Calculated properties

Crystal	Space group	Case	Functional	Remark	Result	lab value
LuAl2N3	#44	-	GGA-PBEsol	-	formation energy from the elements -1.4 eV per atom	-
CaMgHf2O6	Imm2	-	G0W0+BSE	-	refractive index at 589 nm including excitonic effects 2.103	-
Rb3CrO3F3	R3	on the lattice of Rb3MoO3F3	HSE06 hybrid DFT	-	computed minimum direct band gap 4.125 eV	-
β-tungsten diphosphide	-	(100) in-plane biaxial strain of +2%, no out-of-plane cell relaxation	r2SCAN meta-GGA	-	electronic density of states near the Fermi level (within about 0.2 eV) 0.163 states/eV per atom; energy difference ΔE with respect to the unstrained lattice 17.62 meV atom⁻¹; mean in-plane stress (negative in compression) 9.107 GPa	-
LaRhP	#194	-	SCAN	-	mean atomic volume 20 Å³ per atom	-
ordered Sc0.25In0.25Al0.5N	#10	-	PET-OMAD-S (machine-learned potential)	-	mean atomic volume 10 Å³ per atom	-
HfCu3Se4	#215	-	r2SCAN+SOC	-	electronic density of states near the Fermi level (within about 0.4 eV) 0.691 states/eV per atom	-
Al3PAs2	#25	-	N12	-	harmonic mean of the directional hole effective masses 0.396 mₑ	-
LiBaInSb2	#119	-	MACE-MPA-0 (machine-learned potential)	-	bulk elastic modulus 27 GPa	-
rubidium silver bismuth chloride	#225	-	GGA-PBEsol	-	mean atomic volume 30 Å³ per atom	-
Pt2Al	#225	-	HSE12s	-	computed energy band gap 0.0 eV	-
alpha-hafnium	-	(10-10) biaxial strain, ε = -1%	PET-MAD-S 1.6 (machine-learned potential)	-	mean atomic volume 22 Å³ per atom	unstrained Hf (P63/mmc): volume = 22.38 Å³/atom (diffraction)
Sn2Si2Ge3C	#35	-	GGA-PBEsol	-	mean atomic volume 21 Å³ per atom	-
RbCuS	#63	-	r2SCAN+D4	-	static dielectric constant ε0 6	-
Mg2Cd2Zn2SO5	#5	-	r2SCAN meta-GGA	-	mean distance between the oxygen site and the 4 closest atoms 2.085 Å	-
FeAuF6	#148	(10-10) biaxial strain, ε = -1.6%	GGA-PBEsol	-	lowest Γ-point phonon frequency excluding acoustic modes (imaginary reported as negative) 76.78 cm^-1	-
zirconium germanate	#65	-	r2SCAN meta-GGA	-	harmonic mean of the directional hole effective masses 1.709 mₑ	-
LaNi2Si	#166	-	HSE06 hybrid DFT	-	formation energy from the elements -0.7 eV per atom	-
Ti4CoPd	P4/mmm	-	HSE06 hybrid DFT	-	formation energy from the elements -0.4 eV per atom	-
ordered SnMgS1.5Se0.5	#25	-	evGW0@r2SCAN	-	computed minimum direct band gap 1.043 eV	-
LaMoN3	#40	-	GGA-PBEsol	doubtful	average lattice thermal conductivity at 300 K 2.043 W/m·K; lattice thermal conductivity (κxx + κyy + κzz)/3 at 300 K with one isotope per element 2.048 W/m·K	-
AlNb2Ru3	P4/mmm	-	HSE06 hybrid DFT	-	mean atomic volume 15 Å³ per atom	-
Lu6In2O	Fm-3m	-	GGA-PBEsol	without LO-TO splitting	ω_max(Γ) 347 cm^-1	-
HfNi5	#65	-	GGA-PBEsol	-	mean atomic volume 12 Å³ per atom	-
Mn3Co5RuBi3	#44	-	MACE-MPA-0 (machine-learned potential)	-	mean atomic volume 15 Å³ per atom	-
RbPBr6	#12	(001) biaxial strain, ε = -1.5%	MS1	-	computed minimum direct band gap 1.183 eV	-
La2TiO5	#63	-	GGA-PBEsol	-	formation energy from the elements -3.3 eV per atom	-
dinickel boride	#194	-	r2SCAN meta-GGA	-	formation energy from the elements -0.1 eV per atom	Ni2B (tetragonal, I4/mcm): formation enthalpy = -63.8 kJ/mol (298 K)
NaRh3B	P6/mmm	-	DFT-LDA	doubtful: it includes the strain energy of another functional's geometry	formation energy from the elements 0.0 eV per atom	-
Cu6AlGe	#187	-	r2SCAN+SOC	-	mean atomic volume 12 Å³ per atom	-
NiAg5	#65	-	PET-OMat-S (machine-learned potential)	-	shear modulus (VRH average) 27.07 GPa; Young's modulus (Voigt–Reuss–Hill average) 74.51 GPa; Poisson's ratio νH in the Hill approximation 0.376; polycrystalline longitudinal sound velocity 3.695 km s⁻¹; S-wave velocity of the polycrystalline material 1.647 km s⁻¹; ΘD (elastic) 216.9 K	-
bismuth indate	#161	-	GGA-PBEsol	-	lowest Γ-point phonon frequency excluding acoustic modes (imaginary reported as negative) 83.13 cm^-1; average lattice thermal conductivity at 300 K 4.649 W/m·K; basal-plane (⊥ c) lattice thermal conductivity at T = 300 K 4.556 W/m·K; c-axis component of the lattice thermal conductivity tensor at 300 K 4.836 W/m·K; lattice thermal conductivity (κxx + κyy + κzz)/3 at 300 K with one isotope per element 4.650 W/m·K	-